Relaxed structures from a DFT study of interstitial C in AlP (F-43m)

They can include metastable forms and reference structures, such as a clean host or a free molecule. Learned potentials proposed many of the starting structures, and made any amorphous part.

A periodic cell (Al27CP27, atomic moments summing to 0.9 μB), relaxed in r2SCAN with forces of up to 0.13 eV/Å left:
55
Lattice="-8.2175 0 8.2175 0 8.2175 8.2175 -8.2175 8.2175 0" pbc="T T T"
Al -0.338 0.317 0.335
Al -2.809 0.027 2.812
P -4.081 4.093 4.085
P -6.821 6.83 4.072
P -9.577 9.597 4.113
Al -5.444 5.463 5.445
Al -8.189 8.199 5.444
Al -10.941 10.95 5.488
P -6.812 4.094 6.814
P -9.55 6.822 6.808
P -4.071 6.83 6.821
P -12.344 9.516 6.801
P -6.805 9.561 6.806
P -9.496 12.348 6.793
P -7.596 14.932 7.61
Al -10.973 2.762 8.212
Al -8.184 5.457 8.186
Al -10.928 8.195 8.171
Al -5.442 8.199 8.19
Al -13.667 10.925 8.166
Al -8.17 10.944 8.172
Al -10.9 13.685 8.18
P -12.324 6.81 9.488
P -9.526 9.548 9.527
P -12.264 12.275 9.52
P -6.79 12.343 9.499
P -9.569 4.111 9.57
P -6.806 6.822 9.551
P -15.032 9.64 9.627
P -4.111 9.597 9.578
P -9.717 15.076 9.72
Al -10.936 5.478 10.938
Al -13.665 8.162 10.903
Al -8.171 8.195 10.93
Al -10.895 10.905 10.895
Al -5.483 10.949 10.946
Al -13.629 13.648 10.88
Al -8.177 13.683 10.902
Al -16.427 10.98 10.974
P -9.487 6.809 12.326
P -12.259 9.52 12.259
P -6.8 9.516 12.345
P -14.969 12.268 12.259
P -9.521 12.276 12.265
P -12.293 14.993 12.293
Al -13.629 10.877 13.629
Al -10.88 13.648 13.631
Al -10.902 8.162 13.665
Al -8.164 10.927 13.667
Al -16.18 13.703 13.651
Al -13.688 16.227 13.691
C -14.619 14.743 14.62
P -9.628 9.643 15.03
P -12.258 12.267 14.969
Al -13.647 13.702 16.183
